{"compound": "ordered ZrTe0.5Se0.5", "space_group": "P21/m", "method": "PBEsol", "mean atomic volume [Å^3/atom]": 21.4}
{"compound": "CrB-type vanadium monoboride", "space_group": "Cmcm", "method": "PBEsol", "mean atomic volume [Å^3/atom]": 8.9, "measured": "volume 9.16 Å³/atom (295 K, diffraction)"}
{"compound": "C4H3Cl2NS", "space_group": "P21/c", "method": "rVV10", "mean atomic volume [Å^3/atom]": 14.0, "measured": "volume 15.05 Å³/atom (293 K, diffraction)"}
{"compound": "CsSbN2", "space_group": "Fd-3m", "system": "at 4 GPa", "method": "PBEsol", "mean atomic volume [Å^3/atom]": 21.1}
{"compound": "Ga2 Se1 Si1", "space_group": "Cm", "method": "MACE-MPA-0 (machine-learned potential)", "mean atomic volume [Å^3/atom]": 23.6}
{"compound": "Ba2AgAl", "space_group": "R3m", "method": "HISS", "mean atomic volume [Å^3/atom]": 43.8}
{"compound": "Nb1 S8 Sn2 Zr1", "space_group": "Pm", "method": "rev-vdW-DF2", "mean atomic volume [Å^3/atom]": 22.6}
{"compound": "ordered Zr0.2Ti0.8Se2", "space_group": "P-3m1", "system": "at a pressure of 2 GPa", "method": "HSE06+D3(BJ)", "mean atomic volume [Å^3/atom]": 20.0}
{"compound": "Ag1 As1 Ca1 S4", "space_group": "I-4", "system": "I-4 chemical order, 100% hetero-pairs", "method": "PBEsol", "mean atomic volume [Å^3/atom]": 26.5}
{"compound": "Pt3ZrTeSe7", "space_group": "P3m1", "method": "r2SCAN+D3(BJ)", "mean atomic volume [Å^3/atom]": 22.8}
{"compound": "Al3 Cu2 Ni1", "space_group": "P4/mmm", "method": "SevenNet-0 (machine-learned potential)", "remark": "doubtful: it relaxed to a cell whose proportions differ from the given one's by over 8%", "mean atomic volume [Å^3/atom]": 13.0}
{"compound": "Ag2 Ge1 Si1 Te4", "space_group": "C2", "method": "MACE-MPA-0 (machine-learned potential)", "mean atomic volume [Å^3/atom]": 33.4}
{"compound": "Ag1 C1 N1 O1", "space_group": "P21/m", "system": "at a pressure of 3 GPa", "method": "PBEsol+D3(BJ)", "mean atomic volume [Å^3/atom]": 12.1, "measured": "Ag1 C1 N1 O1 (P21/m) at ambient pressure: volume 14.89 Å³/atom (diffraction)"}
{"compound": "Ag2 Ta5 W1", "space_group": "P-4m2", "method": "LDA", "mean atomic volume [Å^3/atom]": 16.7}
{"compound": "Au6CdSb", "space_group": "Pmm2", "method": "PET-OMat-S (machine-learned potential)", "mean atomic volume [Å^3/atom]": 19.2}
{"compound": "F6 Hg1 Pt1", "space_group": "R-3", "system": "[0001] axis strained uniaxially by +1.6%", "method": "HSE06", "mean atomic volume [Å^3/atom]": 15.0}
{"compound": "La3 Lu2 O9 Y1", "space_group": "P3m1", "system": "-2% isotropic strain within the (10-10) plane", "method": "SevenNet-0 (machine-learned potential)", "mean atomic volume [Å^3/atom]": 14.7}
{"compound": "BaAl2Si2O8", "space_group": "P-3", "method": "rigid-ion Morse (force field)", "mean atomic volume [Å^3/atom]": 14.3, "measured": "BaAl2Si2O8 (P21/c): volume 14.31 Å³/atom (diffraction)"}
{"compound": "As2 Bi3 Ga3 In2", "space_group": "Imm2", "method": "SevenNet-0 (machine-learned potential)", "mean atomic volume [Å^3/atom]": 31.7}
{"compound": "Ba2 Ge1 Pt4 Sb3", "space_group": "P-4m2", "system": "+2.4% isotropic strain within the (110) plane", "method": "PBEsol", "mean atomic volume [Å^3/atom]": 23.3}
{"compound": "Co1 Ir2 Pd1 Si2", "space_group": "P3m1", "system": "-3% isotropic strain within the (0001) plane", "method": "PBEsol", "mean atomic volume [Å^3/atom]": 12.7}
{"compound": "Cu1 In1 S4 Sb1", "space_group": "Imma", "method": "PBEsol", "mean atomic volume [Å^3/atom]": 20.8}
{"compound": "Cr1 Ir3", "space_group": "Pm-3m", "method": "WC", "mean atomic volume [Å^3/atom]": 13.6}
{"compound": "S4 Se2 Sn2 W1", "space_group": "P3m1", "method": "rev-vdW-DF2", "mean atomic volume [Å^3/atom]": 22.5}
{"compound": "Cu1 Ni1 Pt6", "space_group": "I4/mmm", "method": "EAM (force field)", "mean atomic volume [Å^3/atom]": 13.9}
{"compound": "Bi1 Li9 Sb2", "space_group": "Immm", "method": "SevenNet-l3i5 (machine-learned potential)", "mean atomic volume [Å^3/atom]": 18.1}
{"compound": "As1 Cl6 Cs1", "space_group": "F-43m", "method": "HSE06", "mean atomic volume [Å^3/atom]": 36.5}
{"compound": "Gd1 Mg2 Pd1", "space_group": "I4/mmm", "method": "HSE12s", "mean atomic volume [Å^3/atom]": 21.0}
{"compound": "ordered Ta0.5Nb0.5Ir5", "space_group": "C2/m", "method": "SCAN+rVV10", "mean atomic volume [Å^3/atom]": 14.1}
{"compound": "Pb2 S1 Se3 Sn2", "space_group": "P4mm", "method": "PET-OMAD-S (machine-learned potential)", "mean atomic volume [Å^3/atom]": 26.7}
{"compound": "Pd2GeSi", "space_group": "Pmc21", "method": "MACE-MPA-0 (machine-learned potential)", "mean atomic volume [Å^3/atom]": 15.5}
{"compound": "As2 Ba1 Na4", "space_group": "R-3m", "system": "+1% isotropic strain within the (10-10) plane", "method": "r2SCAN", "mean atomic volume [Å^3/atom]": 27.3}